crystal, case, theory, index of refraction n(λ → ∞) at the independent-particle level, static birefringence Δn (IPA), measured
β-Li3PO4, "gap: HSE06, wavelength: 589, thickness: 500", "r²SCAN with independent particles and HSE06's gap, at long wavelengths", 1.56, 0.003, "refractive index = 1.557 (at 589 nm, middle principal value, optical mineralogy)"